crystal & symmetry & system & method & V/N [Å³/atom] & experimental value \\
\hline
HfO2 & Pca21 & - & vdW-DF3-opt2 & 11.1 & HfO2 (P21/c): volume 11.53 Å³/atom (diffraction) \\
Hf2O & P-3m1 & - & HSE06 & 15.3 & - \\
TaMnIrNi & Pmmm & - & PBEsol & 13.1 & - \\
AlIn$_{4}$Sb$_{5}$ & #160 & - & BLYP+D3(BJ) & 34.0 & - \\
MgAg2Al2 & C2/m & at 4.5 GPa & PBEsol & 16.4 & - \\
Se$_{2}$Zr & #62 & - & HSE06 & 20.7 & - \\
Li2PdIn & F-43m & - & LDA & 15.1 & - \\
AlIn$_{2}$Mg$_{3}$Y$_{6}$ & #71 & - & HSEsol & 25.2 & - \\
IrPt$_{2}$V$_{3}$ & #12 & - & OFR2 & 13.7 & - \\
ZrMo4 & R-3m & - & r2SCAN & 16.6 & - \\
AuCsS$_{3}$ & #15 & - & mBEEF & 33.9 & - \\
tetragonal C$_{2}$Sr & - & - & r2SCAN & 19.1 & volume 19.09 Å³/atom (diffraction) \\
Ti2SiC & P4/mmm & +0.5% uniaxial strain along [100] & r2SCAN & 13.3 & - \\
MgTiRuIr & F-43m & -2% biaxial strain in the (111) plane & PBEsol & 14.0 & - \\
FeAu5 & Cmmm & - & HSE06 & 17.1 & - \\
Fe$_{5}$S$_{4}$ & #87 & - & SOGGA & 11.9 & - \\
AgCl$_{6}$Ta & #148 & external pressure of 1 GPa & HSE06 & 25.1 & - \\
MgNZr$_{3}$ & #47 & external pressure of 8 GPa & MACE-MPA-0 (machine-learned potential) & 17.8 & - \\
PSi & #166 & external pressure of 3 GPa & r²SCAN+D3(BJ) & 18.9 & PSi (Cmc21) at ambient pressure: volume 20.64 Å³/atom (293 K, diffraction) \\
PdSO4 & C2/c & - & PBEsol & 14.4 & - \\
CoHfNiTa & #38 & - & PBEsol & 14.7 & - \\
C$_{2}$GeSi & #187 & under uniaxial strain of +1.5% in the [1-100] direction & PET-OMAD-S+D3(BJ) (machine-learned potential) & 14.2 & - \\
BaMgGaSn2 & I-4m2 & - & PBEsol & 27.7 & - \\
AgAu$_{3}$Mg$_{2}$Y$_{2}$ & #107 & - & r2SCAN & 20.5 & - \\
Ge$_{2}$Sc & #63 & -1% (001) biaxial strain & PET-OMat-S (machine-learned potential) & 18.4 & - \\
HfO$_{6}$Sn$_{2}$ & #162 & - & rev-vdW-DF2 & 12.2 & - \\
Ni$_{4}$S$_{3}$Te & #6 & - & r²SCAN+rVV10 & 17.1 & - \\
HgSbP & Cm & - & r²SCAN+D3(BJ) & 28.0 & - \\
Ag$_{5}$MgSr & #119 & - & LDA & 19.4 & - \\
MAX-phase CGeTi$_{2}$ & - & - & PET-OMat-S (machine-learned potential) & 13.4 & - \\
Be$_{2}$Cd$_{2}$S$_{3}$Se & #38 & - & mBEEF & 20.2 & - \\
CHfZr & #31 & - & BEEF-vdW & 16.8 & - \\